Relaxed structures from a DFT study of As on Cd's site in CdTe (F-43m)

They can include metastable forms and reference structures, such as a clean host or a free molecule. Learned potentials proposed many of the starting structures, and made any amorphous part.

A periodic cell (AsCd63Te64, net moment 1 μB), relaxed in r2SCAN+rVV10:
128
Lattice="-13.0339 0 13.0339 0 13.0339 13.0339 -13.0339 13.0339 0" pbc="T T T"
Cd -3.257 3.289 0.073
Cd -3.283 0.07 3.333
Cd -6.533 3.281 3.262
Cd -9.78 6.544 3.257
Cd -12.999 9.764 3.311
Te -4.891 4.904 4.888
Te -8.146 8.165 4.887
Te -11.387 11.431 4.894
Te -14.639 14.71 4.904
Cd -6.513 0.005 6.518
Cd -9.775 3.279 6.506
Cd -3.258 3.285 6.532
Cd -13.04 6.507 6.538
Cd -6.52 6.53 6.515
Cd -0.004 6.471 6.47
Cd -16.282 9.762 6.53
Cd -9.776 9.785 6.52
Cd -13.04 13.032 6.522
Cd -6.55 13.023 6.484
Te -8.146 4.904 8.144
Te -11.408 8.155 8.145
Te -4.887 8.162 8.148
Te -17.921 14.675 8.146
Te -14.664 11.408 8.155
Te -8.151 11.412 8.156
Te -11.404 14.669 8.15
Te -14.664 17.943 8.165
Cd -3.293 13.035 9.745
Cd -9.696 0.066 9.753
Cd -12.966 3.289 9.783
Cd -6.502 3.284 9.777
Cd -16.277 6.504 9.79
Cd -9.775 6.528 9.777
Cd -3.24 6.563 9.794
Cd -19.534 9.761 9.784
Cd -13.026 9.778 9.781
Cd -6.512 9.787 9.781
Cd -16.291 13.045 9.778
Cd -9.779 13.041 9.783
Cd -13.028 16.297 9.779
Cd -6.511 16.277 9.781
Cd -9.768 19.544 9.776
Te -11.37 4.898 11.437
Te -14.658 8.153 11.41
Te -8.146 8.16 11.404
Te -17.911 11.405 11.405
Te -11.402 11.411 11.414
Te -4.88 11.411 11.417
Te -21.16 14.708 11.431
Te -14.659 14.672 11.409
Te -8.146 14.67 11.417
Te -17.904 17.942 11.403
Te -11.405 17.933 11.413
Te -14.648 21.231 11.421
As -0.405 12.61 12.628
Cd -19.528 6.504 13.031
Cd -13.035 6.516 13.034
Cd -6.565 6.471 13.025
Cd -16.287 9.776 13.045
Cd -9.773 9.776 13.043
Cd -19.542 13.03 13.028
Cd -13.031 13.038 13.038
Cd -6.519 13.03 13.037
Cd -16.289 16.297 13.04
Cd -9.774 16.303 13.041
Cd -13.038 19.566 13.031
Cd -22.752 9.76 13.07
Cd -22.889 16.205 13.119
Cd -16.339 22.778 13.07
Te -24.6 14.483 14.499
Te -14.633 4.896 14.697
Te -11.396 8.146 14.668
Te -17.924 8.154 14.664
Te -21.173 11.432 14.68
Te -14.655 11.411 14.668
Te -8.144 11.41 14.672
Te -17.915 14.668 14.663
Te -11.402 14.675 14.666
Te -4.905 14.671 14.676
Te -21.208 17.88 14.668
Te -14.657 17.934 14.664
Te -8.153 17.948 14.666
Te -17.964 21.133 14.666
Te -11.408 21.201 14.66
Te -14.745 24.381 14.766
Cd -22.884 13.099 16.217
Cd -25.98 16.204 16.21
Cd -16.29 6.527 16.294
Cd -19.548 9.788 16.291
Cd -13.023 9.774 16.293
Cd -16.285 13.04 16.29
Cd -9.773 13.042 16.295
Cd -19.547 16.283 16.302
Cd -13.028 16.302 16.294
Cd -22.8 19.543 16.298
Cd -16.294 19.546 16.298
Cd -19.547 22.802 16.291
Te -14.662 8.159 17.923
Te -17.913 11.412 17.917
Te -11.396 11.41 17.924
Te -21.208 14.653 17.892
Te -14.652 14.669 17.923
Te -8.145 14.675 17.924
Te -24.432 17.881 17.889
Te -17.914 17.913 17.93
Te -11.404 17.946 17.917
Te -21.174 21.179 17.927
Te -14.66 21.169 17.932
Te -17.92 24.43 17.934
Cd -16.286 9.786 19.558
Cd -13.031 13.028 19.552
Cd -22.798 16.284 19.551
Cd -16.288 16.277 19.558
Cd -19.546 19.54 19.554
Cd -22.809 22.803 19.555
Te -17.956 14.655 21.147
Te -24.432 21.134 21.14
Te -14.652 11.41 21.194
Te -11.393 14.669 21.172
Te -21.171 17.913 21.187
Te -14.656 17.906 21.192
Te -17.909 21.162 21.189
Te -21.164 24.43 21.181
Cd -26.027 22.78 22.769
Te -14.726 14.732 24.38
Te -17.909 17.906 24.445
Te -21.167 21.169 24.441
Te -24.33 24.382 24.362

A periodic cell (AsCd26Te27, charge -1), relaxed in r2SCAN+rVV10:
54
Lattice="9.7754 0 -9.7754 0 9.7754 -9.7754 9.7754 9.7754 0" pbc="T T T"
Te 11.338 11.257 -18.011
Te 14.575 14.601 -17.98
Te 17.747 17.898 -17.706
Cd 9.76 6.559 -16.258
Cd 13.021 9.793 -16.308
Cd 16.237 13.065 -16.283
Te 11.35 14.59 -14.759
Te 8.104 11.447 -14.659
Te 17.889 14.65 -14.654
Te 14.609 17.916 -14.72
Te 11.393 8.176 -14.643
Te 14.683 11.367 -14.641
Cd 13.045 13.067 -13.084
Cd 16.242 16.305 -13.066
Cd 13.041 6.581 -13.01
Cd 9.754 9.823 -13.034
Cd 16.426 9.955 -12.894
Cd 19.346 12.984 -12.936
Te 11.655 17.886 -11.607
Te 11.35 4.908 -11.472
Te 8.114 8.155 -11.44
Te 14.679 8.209 -11.41
Te 11.39 11.448 -11.42
Te 4.908 11.454 -11.446
Te 14.657 14.653 -11.418
Te 8.165 14.777 -11.392
Te 18.165 11.235 -11.152
Cd 16.381 12.982 -9.979
Cd 9.755 6.533 -9.795
Cd 3.281 6.572 -9.763
Cd 6.525 9.821 -9.796
Cd 13.029 9.826 -9.776
Cd 9.768 13.096 -9.785
Cd 16.24 6.575 -9.724
As 0.548 8.927 -9.268
Te 8.084 4.901 -8.202
Te 11.375 8.174 -8.173
Te 8.134 11.45 -8.157
Te 14.634 11.515 -8.203
Te 11.377 14.735 -8.166
Te 4.922 8.177 -8.147
Cd 9.698 3.215 -6.646
Cd 12.985 6.502 -6.566
Cd 6.378 0.13 -6.494
Cd 3.231 3.348 -6.548
Cd 6.554 6.575 -6.505
Cd 9.776 9.827 -6.515
Te 4.88 4.944 -4.897
Te 8.143 8.21 -4.864
Te 11.346 11.525 -4.915
Cd 3.3 0.153 -3.408
Cd 9.835 6.57 -3.317
Cd 6.544 3.378 -3.243
Cd 3.143 3.229 -0.086

A periodic cell (AsCd26Te27, charge -1), relaxed in r2SCAN+rVV10 with forces of up to 0.13 eV/Å left:
54
Lattice="9.7754 0 -9.7754 0 9.7754 -9.7754 9.7754 9.7754 0" pbc="T T T"
Cd 12.931 12.948 -19.362
Te 11.149 11.189 -18.197
Te 14.647 14.629 -17.925
Te 17.724 17.832 -17.779
Cd 12.909 9.968 -16.425
Cd 9.958 12.934 -16.416
Cd 13.074 16.288 -16.276
Cd 9.766 6.551 -16.243
Cd 6.504 9.856 -16.189
Cd 16.265 13.054 -16.249
Te 11.428 8.197 -14.688
Te 14.654 11.348 -14.68
Te 8.2 11.468 -14.656
Te 11.433 14.605 -14.712
Te 17.95 14.622 -14.611
Te 14.69 17.911 -14.625
Cd 13.089 13.044 -13.055
Cd 6.547 6.505 -13.003
Cd 13.015 6.55 -13.045
Cd 9.782 9.79 -13.036
Cd 3.344 9.851 -13.036
Cd 6.537 13.057 -13.012
Te 11.501 17.835 -11.61
Te 11.462 4.888 -11.359
Te 14.636 8.149 -11.4
Te 8.164 8.154 -11.389
Te 11.42 11.425 -11.408
Te 17.928 11.354 -11.396
Te 4.894 11.464 -11.354
Te 14.707 14.63 -11.376
Te 8.172 14.674 -11.4
Cd 9.787 6.513 -9.769
Cd 3.285 6.574 -9.809
Cd 6.518 9.794 -9.771
Cd 13.027 9.796 -9.765
Cd 9.795 13.051 -9.759
Cd 6.582 3.264 -9.719
Te 11.402 14.722 -8.156
Te 8.193 4.886 -8.097
Te 11.423 8.14 -8.13
Te 4.86 8.196 -8.137
Te 8.144 11.429 -8.134
Te 14.662 11.414 -8.129
Cd 3.256 3.315 -6.532
Cd 6.5 6.548 -6.549
Cd 9.791 9.803 -6.527
Te 4.898 4.906 -4.882
Te 8.157 8.141 -4.925
Te 11.428 11.418 -4.896
Cd 9.767 6.48 -3.332
Cd 0.069 3.262 -3.192
Cd 6.55 9.733 -3.236
As 9.186 9.028 -0.555
Cd 6.502 6.52 -0.035

A periodic cell (AsCd26Te27, charge -1), relaxed in r2SCAN+rVV10 with forces of up to 0.11 eV/Å left:
54
Lattice="9.7754 0 -9.7754 0 9.7754 -9.7754 9.7754 9.7754 0" pbc="T T T"
Cd 16.374 16.421 -19.391
Te 18.079 18.172 -18.101
Te 11.343 11.413 -18.046
Te 14.661 14.711 -17.908
Cd 12.911 9.741 -16.362
Cd 19.33 16.406 -16.383
Cd 16.23 13.039 -16.272
Cd 16.298 19.289 -16.326
Cd 13.008 16.293 -16.243
Te 11.33 8.107 -14.691
Te 8.037 11.328 -14.679
Te 14.601 11.324 -14.711
Te 11.348 14.538 -14.749
Te 17.858 14.694 -14.684
Te 14.559 17.952 -14.6
Cd 9.724 9.767 -13.052
Cd 12.992 12.983 -13.061
Cd 9.76 16.174 -13.052
Cd 9.714 3.318 -13.015
Cd 13.006 6.569 -13.024
Cd 16.273 9.801 -12.978
Cd 6.511 13.037 -13.022
Cd 16.197 16.288 -13.042
Te 11.607 17.593 -11.521
Te 11.377 4.917 -11.403
Te 8.087 8.118 -11.409
Te 14.656 8.129 -11.365
Te 4.875 11.426 -11.369
Te 11.353 11.367 -11.399
Te 17.849 11.52 -11.381
Te 14.663 14.539 -11.408
Te 8.083 14.665 -11.357
Cd 13.028 3.323 -9.76
Cd 9.723 6.517 -9.764
Cd 6.481 9.767 -9.761
Cd 13.001 9.771 -9.756
Cd 9.746 13.04 -9.765
Cd 13.08 16.11 -9.68
Cd 16.183 12.975 -9.644
Te 8.082 4.881 -8.124
Te 4.862 8.101 -8.132
Te 11.357 8.12 -8.123
Te 8.102 11.392 -8.128
Te 11.318 14.637 -8.062
Te 14.605 11.316 -8.037
Cd 9.656 3.149 -6.551
Cd 9.74 9.776 -6.495
Cd 12.976 13.013 -6.478
Cd 6.496 6.532 -6.448
Te 4.841 4.875 -4.86
Te 8.142 8.131 -4.823
Te 11.327 11.409 -4.849
Cd 3.129 0.084 -3.123
As 0.614 0.436 -0.773

A periodic cell (AsCd26Te27, net moment 1 μB), relaxed in r2SCAN+rVV10 with forces of up to 0.14 eV/Å left:
54
Lattice="9.7754 0 -9.7754 0 9.7754 -9.7754 9.7754 9.7754 0" pbc="T T T"
Te 11.369 11.427 -17.947
Te 14.608 14.574 -17.925
Te 17.777 17.76 -17.759
Cd 13.009 16.25 -16.304
Cd 16.221 19.532 -16.231
Te 11.366 8.108 -14.658
Te 14.622 11.337 -14.658
Te 8.133 11.374 -14.671
Te 11.38 14.642 -14.651
Te 17.897 14.577 -14.643
Te 14.628 17.846 -14.65
Cd 13.036 6.519 -13.031
Cd 9.749 9.762 -13.019
Cd 6.523 13.027 -13.037
Cd 13.01 13.006 -13.04
Cd 9.843 16.33 -12.97
Cd 16.293 16.256 -13.031
Cd 12.992 19.428 -13.005
Te 4.886 11.341 -11.46
Te 11.389 4.883 -11.409
Te 8.12 8.117 -11.403
Te 14.658 8.114 -11.372
Te 11.385 11.376 -11.397
Te 17.897 11.476 -11.425
Te 8.153 14.643 -11.411
Te 14.62 14.649 -11.422
Te 11.31 18.02 -11.306
Cd 12.97 16.327 -9.854
Cd 6.476 3.305 -9.769
Cd 9.759 6.519 -9.764
Cd 6.485 9.763 -9.769
Cd 13.021 9.769 -9.76
Cd 9.753 13.018 -9.76
Cd 6.48 16.204 -9.769
As 9.369 0.208 -9.441
Te 4.853 8.108 -8.166
Te 14.673 11.38 -8.152
Te 11.413 14.634 -8.166
Te 8.119 4.895 -8.138
Te 11.393 8.125 -8.137
Te 8.128 11.365 -8.142
Cd 9.738 3.276 -6.505
Cd 6.498 6.542 -6.496
Cd 3.216 9.72 -6.537
Cd 9.76 9.765 -6.496
Cd 6.482 12.979 -6.509
Cd 13.045 13.024 -6.53
Cd 9.785 16.189 -6.479
Te 4.881 4.871 -4.884
Te 8.156 8.116 -4.858
Te 11.449 11.346 -4.901
Cd 0.079 3.236 -3.309
Cd 6.516 9.738 -3.237
Cd 3.274 3.217 -0.096

A periodic cell (AsCd26Te27, charge +1), relaxed in HSE06:
54
Lattice="9.7754 0 -9.7754 0 9.7754 -9.7754 9.7754 9.7754 0" pbc="T T T"
Te 11.302 11.343 -18.024
Te 14.644 14.634 -17.921
Te 17.869 17.94 -17.853
Cd 9.786 6.505 -16.261
Te 11.396 8.146 -14.655
Te 14.659 11.38 -14.668
Te 11.407 14.629 -14.689
Te 14.662 17.886 -14.663
Te 8.141 11.401 -14.641
Te 17.913 14.638 -14.646
Cd 6.531 6.524 -13.019
Cd 9.781 9.787 -13.015
Cd 13.035 13.028 -13.036
Cd 9.788 16.28 -13.047
Te 11.48 17.942 -11.455
Te 11.401 4.91 -11.406
Te 14.664 8.147 -11.392
Te 8.144 8.15 -11.404
Te 4.911 11.406 -11.404
Te 11.403 11.409 -11.402
Te 14.674 14.642 -11.413
Te 8.161 14.68 -11.392
Te 17.995 11.384 -11.328
Cd 3.287 6.506 -9.757
Cd 16.277 6.51 -9.776
Cd 9.775 6.552 -9.774
Cd 6.534 9.788 -9.767
Cd 13.018 9.785 -9.777
Cd 9.776 13.038 -9.771
As 9.759 19.472 -9.792
Cd 6.493 3.286 -9.718
Te 8.142 4.91 -8.151
Te 11.394 14.676 -8.153
Te 4.895 8.146 -8.15
Te 11.404 8.148 -8.145
Te 8.15 11.405 -8.143
Te 14.642 11.402 -8.145
Cd 6.461 0.055 -6.462
Cd 3.252 3.287 -6.523
Cd 9.704 3.275 -6.507
Cd 6.513 6.532 -6.496
Cd 13.024 6.52 -6.529
Cd 3.248 9.744 -6.524
Cd 9.771 9.78 -6.525
Cd 6.517 13.03 -6.517
Te 4.889 4.883 -4.887
Te 8.162 8.141 -4.878
Te 11.407 11.401 -4.908
Cd 3.32 0.06 -3.312
Cd 0.062 3.282 -3.278
Cd 3.277 6.53 -3.266
Cd 6.525 9.751 -3.251
Cd 6.529 3.292 -3.247
Cd 3.268 3.278 -0.062

A periodic cell (AsCd26Te27, charge -1), relaxed in HSE06:
54
Lattice="9.7754 0 -9.7754 0 9.7754 -9.7754 9.7754 9.7754 0" pbc="T T T"
Cd 16.331 16.325 -19.514
Te 11.435 11.178 -18.034
Te 14.641 14.593 -18.002
Te 17.958 17.871 -17.793
Cd 13.159 9.829 -16.216
Cd 19.445 16.185 -16.108
Te 11.396 14.524 -14.819
Te 14.68 17.892 -14.795
Te 11.436 8.122 -14.69
Te 8.164 11.385 -14.695
Te 14.717 11.441 -14.569
Te 17.784 14.594 -14.543
Cd 9.815 9.767 -13.061
Cd 13.07 6.553 -13.007
Cd 19.433 12.966 -12.952
Cd 6.612 13.094 -13.043
Cd 13.115 13.178 -12.986
Cd 16.102 16.257 -12.956
Cd 16.434 9.899 -12.919
Te 11.85 17.703 -11.812
Te 8.135 8.115 -11.48
Te 4.926 11.406 -11.514
Te 11.389 4.88 -11.449
Te 14.714 8.169 -11.394
Te 11.427 11.416 -11.45
Te 8.219 14.748 -11.438
Te 18.095 11.299 -11.196
Te 14.478 14.827 -11.23
Cd 16.277 13.069 -10.123
Cd 6.521 9.768 -9.865
Cd 9.746 6.508 -9.8
Cd 13.042 9.802 -9.779
Cd 9.777 13.037 -9.836
As 0.626 8.979 -9.531
Cd 2.549 7.189 -9.038
Te 8.105 4.831 -8.24
Te 11.395 8.134 -8.194
Te 8.123 11.401 -8.209
Te 14.7 11.459 -8.233
Te 4.976 8.177 -8.098
Te 11.289 14.596 -8.03
Cd 9.732 3.154 -6.696
Cd 13.015 6.473 -6.583
Cd 9.772 9.784 -6.571
Cd 16.264 9.833 -6.584
Cd 3.335 3.271 -6.549
Cd 6.592 6.479 -6.516
Cd 6.499 13.02 -6.542
Te 11.343 11.494 -4.978
Te 4.917 4.895 -4.88
Te 8.15 8.18 -4.907
Cd 13.087 9.912 -3.513
Cd 9.868 6.532 -3.415
Cd 3.23 3.196 -0.107

A periodic cell (AsCd26Te27, net moment 1 μB), relaxed in HSE06:
54
Lattice="9.7754 0 -9.7754 0 9.7754 -9.7754 9.7754 9.7754 0" pbc="T T T"
Cd 12.953 12.961 -19.486
Cd 16.237 16.278 -19.501
Te 11.222 11.24 -18.114
Te 14.619 14.605 -17.91
Te 17.773 17.895 -17.779
Cd 12.94 9.854 -16.392
Cd 9.85 12.958 -16.382
Cd 16.282 13.034 -16.274
Cd 13.039 16.293 -16.288
Cd 9.771 6.527 -16.232
Te 11.409 8.175 -14.66
Te 14.633 11.37 -14.694
Te 11.416 14.607 -14.71
Te 8.171 11.466 -14.628
Te 17.93 14.617 -14.623
Te 14.685 17.889 -14.647
Cd 9.843 16.286 -13.074
Cd 6.55 6.515 -13.003
Cd 13.043 6.564 -13.027
Cd 9.778 9.802 -13.025
Cd 16.282 9.796 -13.038
Cd 13.05 13.034 -13.047
Te 11.566 17.894 -11.535
Te 11.437 4.906 -11.378
Te 8.16 8.157 -11.392
Te 14.672 8.163 -11.38
Te 11.408 11.422 -11.393
Te 17.943 11.375 -11.364
Te 4.934 11.467 -11.383
Te 14.705 14.616 -11.399
Te 8.185 14.742 -11.369
Cd 3.332 6.521 -9.769
Cd 9.785 6.534 -9.765
Cd 6.53 9.801 -9.768
Cd 13.029 9.797 -9.766
Cd 9.783 13.064 -9.767
Cd 6.541 3.281 -9.689
Te 11.397 14.717 -8.151
Te 8.175 4.909 -8.108
Te 4.904 8.171 -8.132
Te 11.415 8.153 -8.133
Te 8.161 11.422 -8.138
Te 14.639 11.423 -8.119
Cd 3.248 3.329 -6.514
Cd 6.535 6.565 -6.491
Cd 9.785 9.797 -6.514
Cd 6.471 0.106 -6.404
Te 4.896 4.919 -4.877
Te 8.178 8.165 -4.862
Te 11.428 11.418 -4.895
Cd 3.378 0.099 -3.298
Cd 0.073 3.271 -3.223
Cd 6.56 3.353 -3.223
As 9.387 9.245 -0.379

A periodic cell (AsCd26Te27, charge +1), relaxed in DD-RSH-CAM with forces of up to 0.11 eV/Å left:
54
Lattice="9.7754 0 -9.7754 0 9.7754 -9.7754 9.7754 9.7754 0" pbc="T T T"
Te 11.292 11.334 -18.034
Te 14.643 14.633 -17.922
Te 17.877 17.95 -17.861
Cd 9.785 6.507 -16.262
Te 11.396 8.147 -14.656
Te 14.659 11.378 -14.669
Te 11.406 14.628 -14.69
Te 14.662 17.885 -14.663
Te 8.143 11.401 -14.642
Te 17.914 14.638 -14.645
Cd 6.531 6.523 -13.019
Cd 9.781 9.787 -13.015
Cd 13.036 13.028 -13.036
Cd 9.791 16.282 -13.045
Te 11.401 4.91 -11.405
Te 14.666 8.148 -11.392
Te 8.144 8.151 -11.404
Te 4.91 11.407 -11.402
Te 11.404 11.41 -11.402
Te 14.675 14.641 -11.412
Te 8.162 14.682 -11.392
Te 11.472 17.952 -11.446
Te 18.005 11.375 -11.318
Cd 3.285 6.508 -9.758
Cd 16.279 6.512 -9.775
Cd 9.775 6.551 -9.775
Cd 6.534 9.787 -9.766
Cd 13.018 9.785 -9.777
Cd 9.775 13.037 -9.771
As 9.759 19.469 -9.792
Cd 6.496 3.283 -9.72
Te 8.143 4.909 -8.151
Te 11.393 14.678 -8.154
Te 4.894 8.147 -8.149
Te 11.404 8.148 -8.145
Te 8.15 11.406 -8.143
Te 14.643 11.403 -8.146
Cd 6.462 0.054 -6.463
Cd 3.252 3.287 -6.524
Cd 9.707 3.271 -6.511
Cd 6.513 6.532 -6.497
Cd 13.024 6.519 -6.529
Cd 3.244 9.747 -6.528
Cd 9.77 9.78 -6.525
Cd 6.517 13.03 -6.517
Te 4.889 4.883 -4.887
Te 8.162 8.142 -4.876
Te 11.406 11.401 -4.907
Cd 3.319 0.06 -3.311
Cd 0.06 3.279 -3.274
Cd 3.277 6.53 -3.266
Cd 6.53 3.291 -3.246
Cd 6.529 9.753 -3.248
Cd 3.264 3.275 -0.059

A periodic cell (AsCd26Te27, charge -1), relaxed in DD-RSH-CAM:
54
Lattice="9.7754 0 -9.7754 0 9.7754 -9.7754 9.7754 9.7754 0" pbc="T T T"
Cd 16.333 16.329 -19.512
Te 11.424 11.167 -18.047
Te 14.64 14.592 -18.005
Te 17.967 17.882 -17.799
Cd 13.159 9.831 -16.221
Cd 19.444 16.184 -16.111
Te 11.393 14.518 -14.82
Te 14.683 17.892 -14.797
Te 11.438 8.123 -14.695
Te 8.165 11.386 -14.695
Te 14.717 11.442 -14.564
Te 17.781 14.595 -14.538
Cd 9.816 9.766 -13.063
Cd 13.07 6.554 -13.006
Cd 6.614 13.095 -13.042
Cd 13.118 13.186 -12.979
Cd 16.441 9.903 -12.912
Cd 19.429 12.96 -12.945
Cd 16.093 16.254 -12.948
Te 11.852 17.706 -11.808
Te 11.388 4.88 -11.451
Te 8.136 8.113 -11.484
Te 4.926 11.409 -11.513
Te 11.43 11.417 -11.453
Te 14.716 8.171 -11.395
Te 8.22 14.754 -11.437
Te 18.109 11.287 -11.175
Te 14.458 14.845 -11.203
Cd 16.276 13.069 -10.13
Cd 6.521 9.766 -9.867
Cd 9.744 6.506 -9.8
Cd 13.044 9.803 -9.779
Cd 9.776 13.035 -9.838
As 0.622 8.978 -9.538
Cd 2.556 7.182 -9.041
Te 8.1 4.827 -8.243
Te 11.395 8.134 -8.195
Te 8.122 11.401 -8.211
Te 14.705 11.465 -8.239
Te 4.983 8.175 -8.099
Te 11.289 14.589 -8.031
Cd 9.731 3.147 -6.704
Cd 13.014 6.471 -6.582
Cd 9.771 9.784 -6.57
Cd 16.267 9.837 -6.588
Cd 3.338 3.27 -6.55
Cd 6.594 6.476 -6.516
Cd 6.499 13.02 -6.543
Te 11.339 11.5 -4.979
Te 4.917 4.896 -4.878
Te 8.147 8.182 -4.905
Cd 13.088 9.915 -3.515
Cd 9.87 6.533 -3.415
Cd 3.224 3.191 -0.107

A periodic cell (AsCd26Te27, net moment 1 μB), relaxed in DD-RSH-CAM:
54
Lattice="9.7754 0 -9.7754 0 9.7754 -9.7754 9.7754 9.7754 0" pbc="T T T"
Cd 12.948 12.955 -19.483
Cd 16.24 16.28 -19.5
Te 11.206 11.224 -18.13
Te 14.618 14.604 -17.912
Te 17.779 17.905 -17.782
Cd 12.934 9.857 -16.397
Cd 9.853 12.952 -16.388
Cd 16.281 13.034 -16.273
Cd 13.039 16.292 -16.288
Cd 9.77 6.529 -16.233
Te 11.411 8.177 -14.662
Te 14.632 11.367 -14.694
Te 11.413 14.606 -14.711
Te 8.173 11.47 -14.628
Te 17.932 14.616 -14.622
Te 14.685 17.889 -14.646
Cd 9.845 16.288 -13.072
Cd 6.55 6.514 -13.003
Cd 13.043 6.564 -13.027
Cd 9.779 9.801 -13.025
Cd 16.286 9.798 -13.034
Cd 13.05 13.034 -13.048
Te 11.563 17.904 -11.528
Te 11.439 4.906 -11.377
Te 8.16 8.158 -11.392
Te 14.674 8.164 -11.38
Te 11.408 11.423 -11.393
Te 17.953 11.369 -11.354
Te 4.934 11.47 -11.381
Te 14.706 14.615 -11.398
Te 8.186 14.746 -11.367
Cd 3.331 6.522 -9.769
Cd 9.785 6.533 -9.765
Cd 6.53 9.801 -9.768
Cd 13.029 9.797 -9.767
Cd 9.782 13.064 -9.767
Cd 6.545 3.278 -9.688
Te 11.396 14.72 -8.152
Te 8.176 4.909 -8.105
Te 4.903 8.173 -8.13
Te 11.415 8.153 -8.133
Te 8.161 11.422 -8.138
Te 14.639 11.423 -8.12
Cd 3.246 3.329 -6.515
Cd 6.535 6.565 -6.49
Cd 9.784 9.796 -6.514
Cd 6.472 0.108 -6.404
Te 4.896 4.919 -4.877
Te 8.179 8.167 -4.86
Te 11.427 11.418 -4.896
Cd 3.378 0.101 -3.297
Cd 0.073 3.268 -3.219
Cd 6.561 3.354 -3.222
As 9.382 9.236 -0.384
